{"formula": "Ba2ZrPbO6", "sg": "P4/mmm, tetragonal", "case": "lattice fixed to that of Ba2TiPbO6", "xc": "DFT-PBE", "remark": "doubtful", "hole effective mass (harmonic mean over directions) [m_0]": 0.581}
{"formula": "C15 yttrium dialuminide", "xc": "DFT-PBEsol", "volume per atom [Å³ per atom]": 20}
{"formula": "NbZr3O8", "sg": "I4/mmm, tetragonal", "case": "at 6 GPa", "xc": "DFT-r2SCAN", "DOS within ~0.4 eV of EF [states/eV per atom]": 0.334}
{"formula": "Ti3Se4", "sg": "C2/m, monoclinic", "xc": "DFT-r2SCAN", "lattice parameter along the a axis [Å]": 13.72, "lattice constant b [Å]": 3.609, "unit cell dimension c [Å]": 6.423, "density ρ [g/cm³]": 5.337, "average nearest-neighbor distance ⟨dNN⟩ [Å]": 2.587, "cell angle beta (conventional cell) [deg]": 116.0}
{"formula": "W3Se5S", "case": "isolated sheet, isotropic in-plane strain of +0.5%", "xc": "DFT-PBEsol", "average nearest-neighbor distance ⟨dNN⟩ [Å]": 2.471, "geometric thickness (center to center of the outermost atoms) [Å]": 3.387, "min. S–1NN distance [Å]": 2.398, "distance from sulfur to the furthest atom in its first coordination sphere [Å]": 2.398}
{"formula": "HfZr2TiSi4", "sg": "Pm", "xc": "MACE-MPA-0 (machine-learned potential)", "volume per atom [Å³ per atom]": 17}
{"formula": "HfZr3N4", "sg": "Cmmm, orthorhombic", "case": "+1.6% (010) biaxial strain", "xc": "DFT-PBE", "DOS within ~0.2 eV of EF [states/eV per atom]": 0.350, "E_strain [meV per atom]": 10.88, "mean biaxial stress (tension positive) [GPa]": 8.802}
{"formula": "Mn2STe", "sg": "Pm, monoclinic", "case": "under uniaxial strain of +1.5% in the [100] direction", "xc": "PET-OMat-S (machine-learned potential)", "remark": "doubtful: it relaxed to a cell whose proportions differ from the given one's by over 8%", "E_strain [meV per atom]": 0.420, "uniaxial tensile stress (negative in compression) [GPa]": 0.350}
{"formula": "double perovskite strontium copper tungstate", "xc": "DFT-PBE", "maximum site-projected spin moment [Bohr magnetons]": 0.590, "observed": "ordered moment 0.57 μB (for Cu, at 3 K, by neutron diffraction, on a powder)"}
{"formula": "B2 CoFe", "xc": "DFT (LDA)", "net magnetization [μB per atom]": 2.2, "observed": "saturation moment per atom 2.42 μB (magnetization)"}
{"formula": "CdMgSn2O6", "sg": "R3, rhombohedral", "xc": "DFT-PBE", "formation enthalpy [eV/atom]": -1.7}
{"formula": "TlCu2TaS4", "sg": "Ama2", "case": "+2.4% biaxial strain in the (001) plane, other dimensions held", "xc": "DFT-PBEsol", "remark": "doubtful", "hole effective mass (harmonic mean over directions) [m_0]": 1.180}
{"formula": "Si4GeSn3", "sg": "R3m, rhombohedral", "case": "+0.8% (0001) biaxial strain", "xc": "GFN1-xTB (tight binding)", "volume per atom [Å³ per atom]": 26}
{"formula": "YNi5", "sg": "P6/mmm", "case": "+3% biaxial strain in the (0001) plane", "xc": "DFT-PBE", "net magnetization [μB per atom]": 0.2}
{"formula": "GaBP2", "sg": "P-6m2, hexagonal", "xc": "DFT (LDA)", "remark": "without LO-TO splitting", "top zone-centre optical mode [cm^-1]": 634}
{"formula": "PdAu3", "sg": "P-6m2, hexagonal", "xc": "DFT (LDA)", "DOS within ~0.2 eV of EF [states/eV per atom]": 0.413, "average Fermi velocity [10⁵ m/s]": 8.152, "G_VRH [GPa]": 37.01, "Young's modulus (Voigt–Reuss–Hill average) [GPa]": 104.5, "elastic modulus C11 [GPa]": 272.3, "elastic modulus C12 [GPa]": 197.6}